[r2SCAN] BrHg2N (space group R3m), at 2 GPa: V/N = 23.2 Å³ per atom
[LDA] S2Zr (space group P42/nmc): V/N = 19.7 Å³ per atom
[r2SCAN] Mn2GaAlPb2 (space group P4mm): V/N = 20.6 Å³ per atom
[Stillinger-Weber (force field)] Hg4ZnSe5 (space group R3m), +2% uniaxial strain along [0001]: V/N = 27.2 Å³ per atom
[PBEsol] ordered Hf0.5Zr0.5O2 (space group P-4m2): V/N = 10.9 Å³ per atom
[PBE+D3(BJ)] I2NaO8Rb (space group R3m): V/N = 29.2 Å³ per atom
[LDA] CdPbSSe (space group P63mc): V/N = 27.1 Å³ per atom
[PBEsol] Al2N6Sc3Y (space group C2/m): V/N = 10.9 Å³ per atom
[GFN1-xTB (tight binding)] CdPb3Se4 (space group R-3m): V/N = 25.7 Å³ per atom
[PBE+D3(BJ)] ordered Cd0.5Zn0.5Cl2 (space group C2/m): V/N = 23.2 Å³ per atom
[PET-OMat-S (machine-learned potential)] EuZn3 (space group Fm-3m): V/N = 19.7 Å³ per atom
[r2SCAN] rocksalt MgO, -2.4% uniaxial strain along [111]: V/N = 9.1 Å³ per atom [measured: unstrained MgO (Fm-3m): volume = 9.44 Å³/atom (diffraction)]